Computed values

We ran PBE on PdSi(001) (space group P4/nmm, tetragonal) (slab thickness = 5.0 Å) and found that its calculated band gap is 0.0 eV. Experimentally, bulk PdSi (B31, Pnma) has a band gap of 0 eV (a metal, no gap).
When ferroelectric TaLiO$_{3}$(11$\bar{2}$0) (space group R3c, rhombohedral) (slab thickness = 7.7 Å) is calculated with HSE06@PBE, the calculated band gap is 4.9 eV. Experimentally, bulk TaLiO3 (R3c) has a band gap of 4.7 eV.
We ran HSE06 on GeSi$_{2}$O$_{6}$ (space group C2, monoclinic) and found that its calculated band gap is 6.7 eV.
We ran HSE06@PBE on w-BN(11$\bar{2}$0) (space group P6$_{3}$mc, hexagonal) (slab thickness = 6.4 Å) and found that its calculated band gap is 5.1 eV. Experiment gives bulk BN (hexagonal, P63/mmc) a band gap of 6.4 eV (approximate).
We ran HSE06 on a nanosheet of SnZrS$_{4}$ (space group P2/m, monoclinic) (3 layers thick) and found that its calculated band gap is 1.0 eV.
When GaLiSe$_{2}$(110) (space group I$\bar{4}$2d, tetragonal) (slab thickness = 10.4 Å) is calculated with vdW-DF2, the calculated band gap is 2.3 eV. Experimentally, bulk GaLiSe2 (I-42d) has a band gap of 3.4 eV (powder, optical band gap).
We ran HSE06 on a slab cut parallel to the (110) plane of TaTe$_{4}$ (~9 Å thick) and found that its calculated band gap is 0.0 eV.
When ZnHgTe2 (space group P-4m2) is calculated with HSE06, the calculated band gap is 0.9 eV.
When stibnite Sb$_{2}$S$_{3}$ (space group Pnma, orthorhombic) is calculated with HSE06@PBE, the calculated band gap is 1.8 eV. Experimentally, it has a band gap of 1.7 eV (0 K).
We ran HSE06@PBE on the (100) surface of MgTaNbO6 (space group P-421m) (7.1 Å film) and found that its calculated band gap is 4.8 eV.
When TiSrO$_{3}$ (space group R3m, rhombohedral) is calculated with PBEsol0, the calculated band gap is 4.3 eV. In experiments on TiSrO3 (Pm-3m), the band gap is 3.2 eV (powder, photoelectrochemical photocurrent spectrum).
We ran r2SCAN+D3(BJ) on Ag$_{2}$ClI (space group P4mm, tetragonal) and found that its calculated band gap is 1.8 eV.
We ran PBEsol on Ga$_{2}$BSbAs$_{2}$(11$\bar{2}$0) (space group P3m1, trigonal) (slab thickness = 5.8 Å) and found that its calculated band gap is 0.0 eV.
We ran rVV10 on CrVP$_{2}$Se$_{8}$ (space group C2, monoclinic) and found that its calculated band gap is 0.0 eV.
We ran LDA on the (010) surface of CoB (space group Pnma) (9.1 Å film) and found that its calculated band gap is 0.0 eV. Experimentally, bulk CoB (Pnma) has a band gap of 0 eV (a metal, no gap).
When SiGe(100) (space group I$\bar{4}$m2, tetragonal) (H-terminated 5.9 Å slab) is calculated with PBEsol, the calculated band gap is 1.3 eV. Experiment gives Si0.5Ge0.5 (alloy, amorphous) an optical gap of 1.43 eV (film, hydrogenated a-Si,Ge:H, about 50 at.% Ge, magnetron sputtered, Tauc plot).
When wurtzite AlP(11$\bar{2}$0) (slab thickness = 5.8 Å) is calculated with HSE06, the calculated band gap is 2.0 eV. Experiment gives bulk AlP (F-43m) a band gap of 2.45 eV (300 K).
We ran WC on the (111) surface of LuGa3 (space group Pm-3m) (12.2 Å film) and found that its calculated band gap is 0.0 eV. As measured, bulk LuGa3 (Pm-3m) has a band gap of 0 eV (a metal, no gap).
When ZnF$_{2}$ (space group P6$_{2}$22, hexagonal) is calculated with PBE, the calculated band gap is 4.1 eV. In experiments on ZnF2 (P42/mnm), the band gap is 7.0 eV.
When TiHf$_{2}$C$_{3}$(110) (space group I4/mmm, tetragonal) (slab thickness = 11.3 Å) is calculated with PBEsol, the calculated band gap is 0.0 eV.
When cubic CdSe (space group F$\bar{4}$3m, cubic) is calculated with PBE, the calculated band gap is 0.5 eV. As measured, it has a band gap of 1.7 eV (sphalerite, 300 K, direct).
When Pb$_{2}$SeTe(11$\bar{2}$0) (space group R$\bar{3}$m, rhombohedral) (slab thickness = 6.8 Å) is calculated with PBE, the calculated band gap is 0.0 eV. As measured, bulk PbSe0.5Te0.5 (alloy, Fm-3m) has a band gap of 0.3 eV (300 K, optical gap).
We ran PBEsol+U on the (001) surface of Ba2CuO3 (space group Immm) (19.4 Å film) and found that its calculated band gap is 0.0 eV.
We ran r2SCAN+rVV10 on C1b PtMnSb(110) (slab thickness = 4.4 Å) and found that its calculated band gap is 0.0 eV.
We ran PBEsol on a slab cut parallel to the (101) plane of Hf$_{2}$Ge (roughly 8 Å in thickness, outermost Hf sites occupied by Al) and found that its calculated band gap is 0.0 eV.
When anti-ThCr2Si2-type BiLa$_{2}$O$_{2}$ is calculated with PBE, the calculated band gap is 0.0 eV.
We ran PBEsol on rock-salt BaTe (space group Fm$\bar{3}$m, cubic) and found that its calculated band gap is 1.5 eV.
We ran PBE0@PBE on AlBN$_{2}$(11$\bar{2}$0) (space group P3m1, trigonal) (slab thickness = 4.3 Å) and found that its calculated band gap is 3.9 eV.
We ran BLYP on face-centered cubic Rh(311) (slab thickness = 11.4 Å) and found that its calculated band gap is 0.0 eV. Experimentally, bulk Rh (Fm-3m) has a band gap of 0 eV (a metal, no gap).
When WGeSi(110) (space group I4mm, tetragonal) (slab thickness = 7.0 Å) is calculated with optB86b-vdW, the calculated band gap is 0.0 eV.
When Al$_{3}$GaN$_{4}$(010) (space group Cm, monoclinic) (slab thickness = 6.3 Å) is calculated with PBEsol, the calculated band gap is 2.5 eV. Measurements on Al0.75Ga0.25N (alloy, wurtzite, P63mc) find a band gap of 5.25 eV (film, 300 K, deep-UV photoluminescence).
When GeSi$_{3}$(010) (space group Imm2, orthorhombic) (H-terminated 6.4 Å slab) is calculated with PBEsol, the calculated band gap is 1.0 eV.